PbZrS3 (Pnma) by GGA-PBE (remark: doubtful: it includes the strain energy of another functional's geometry) => formation energy -1.11 eV/atom
Ta3Pb (Pm-3n), Nb substituting for Ta, 1 in 24 by GGA-PBEsol (remark: doubtful) => density of states within about 0.4 eV of the Fermi level 0.884 states/eV per atom
NbWS4 (P-6m2), Sc substituting for Nb, 25% Sc by GFN1-xTB (tight binding) (remark: doubtful: the average over energy may be far from the value at the Fermi level itself, and can even change the other way) => density of states within about 0.4 eV of the Fermi level 0.415 states/eV per atom
anti-NiAs-type NbN, (11-20) face, 7.4 Å thick film by GGA-PBE (remark: doubtful: it includes the strain energy of another functional's geometry) => surface energy 2.68 J/m2
WMoTe4 (P-6m2, No. 187), antimony dopant on a tellurium site (next to 3 W), on 1 of 16 sublattice sites by r2SCAN+rVV10 => substitution energy 1.29 eV
ZrHfS2Se2 (P-3m1, No. 164), arsenic dopant on a sulfur site, on 1 of 8 sublattice sites by PET-OMat-S+D3(BJ) (machine-learned potential) => substitution energy 2.61 eV
CaAs3 (C2/m, No. 12) by DFT-LDA => density of states within about 0.4 eV of the Fermi level 0.136 states/eV per atom
YAlSi (Cmcm), (110) surface, 7.5 Å film by GGA-PBE => work function 3.88 eV
Hf5NbN6 (C2/m) by DFT-LDA => computed band gap 0.00 eV
SbAsI6 (R3, No. 146) by MACE-MPA-0+D3(BJ) (machine-learned potential) => shear modulus (Hill average) 10.05 GPa, Young's modulus (Hill average) 23.61 GPa, highest zone-centre vibration of the computed cell 196.0 cm⁻¹, energy of mixing from SbI3 and AsI3 in the R-3 structure 2.621 meV/atom, Poisson's ratio (Hill average) 0.175
TiSi3O8 (P2/m, No. 10), neutral silicon monovacancy (site 1 of 2), 48-atom supercell by GGA-PBEsol (remark: doubtful: the moment doesn't fit the electron count, so bands are partly filled on this k-mesh) => net spin moment of the cell 2.768 μB, largest spin moment on one atom 0.280 μB
NaLuO2 (I41/amd, No. 141), (001) face, 7.5 Å thick film by GGA-PBE => computed band gap 2.83 eV
rutile-type RuO2, (100) face, 6.7 Å thick film by GGA-PBE => work function 5.65 eV; vs expt.: RuO2 (P42/mnm): work function = 4.8 eV
CdH2O2, N substituting for O in a sheet, 1 in 14 by HSE06+D3(BJ) (remark: doubtful) => ionization energy 4.74 eV
cubic ScN by optB88-vdW (remark: doubtful: it includes the strain energy of another functional's geometry) => formation energy -2.21 eV/atom; vs expt.: formation enthalpy = -68 kcal/mol (298 K)
GaTe (R3m, No. 160), 2D form, 3L by PBE+D3(BJ) (remark: doubtful) => ionization energy 4.71 eV; vs expt.: GaTe (C2/m): ionisation energy = 4.95 eV
AlB2-type YB2 (P6/mmm, No. 191), neutral interstitial oxygen, supercell of 24 atoms, under yttrium-rich conditions by MACE-MPA-0 (machine-learned potential) => formation energy -1.91 eV
Zn3SSe2 (Cmc21, No. 36), (100) face, 17.6 Å thick film by HSE06@PBE => computed smallest direct gap 3.015 eV
CdTeMoO6 (P-421m, No. 113), 2D form, 1 layer thick by HSE06@PBE => computed band gap 4.63 eV; vs expt.: bulk CdTeMoO6 (tetragonal, P-421m): band gap = 3.59 eV
CuZr2 (I4/mmm, No. 139), (110) face, 6.8 Å thick film by DFT-LDA => density of states within about 0.2 eV of the Fermi level 1.371 states/eV per atom
MgAg2Al (Fm-3m, No. 225), (110) face, 4.6 Å thick film by rev-vdW-DF2 => work function 4.29 eV
W4Se5Te3 (P3m1) by PBE+D3(BJ) => lattice constant a 3.355 Å, lattice constant c 26.26 Å
InGa2As2Sb (P3m1) by DFT-LDA (remark: doubtful: it includes the strain energy of another functional's geometry) => formation energy -0.15 eV/atom
MgGeN2 (P3m1, No. 156), (11-20) face, 6.4 Å thick film by HSE06@PBE => ionization energy 5.95 eV
Cd3SSe2 (Cm, No. 8), neutral cadmium monovacancy (site 4 of 6), 36-atom supercell by HSE => computed widest gap near the Fermi level 1.330 eV, largest spin moment on one atom 0.296 μB
ZrTiO4 (I-4m2, No. 119), bismuth dopant on a titanium site, 1-in-5 doping, with -1% equibiaxial strain parallel to (001) by DFT-LDA (remark: doubtful) => computed widest gap near the Fermi level 1.242 eV; vs expt.: undoped ZrTiO4 (alloy, Pbcn): band gap = 3.65 eV (diffuse reflectance at room temperature)
Ta8NbWC10 (P2/m, No. 10) by LAK (remark: doubtful: it includes the strain energy of another functional's geometry) => formation energy -0.56 eV/atom
CaGa (Cmcm, No. 63), (100) face, 5.9 Å thick film by GGA-PBEsol => mean distance to the nearest neighbour 2.827 Å, distance between the film's outermost nuclei 3.934 Å, shortest distance between two atoms 2.571 Å
HgZnSe2 (R3m), (11-20) surface, 4.2 Å film by SevenNet-l3i5 (machine-learned potential) => surface energy 0.13 J/m2
CoPd (P-6m2) by GGA-PBE => density of states within about 0.2 eV of the Fermi level 0.984 states/eV per atom, mean Fermi velocity 3.466 10⁵ m/s, spin polarisation near the Fermi level -72.64 %, largest spin moment on one atom 1.984 μB; vs expt.: CoPd (phase not stated): ordered moment = 1.97 μB (for Co, neutron diffraction)
LiH (R-3m, No. 166), manganese dopant on a lithium site, 1-in-27 doping, with -2.4% equibiaxial strain parallel to (111) by HSE (remark: doubtful) => computed widest gap near the Fermi level 2.329 eV
antifluorite Mg2Sn (Fm-3m) by optB88-vdW (remark: doubtful) => density of states within about 0.2 eV of the Fermi level 0.076 states/eV per atom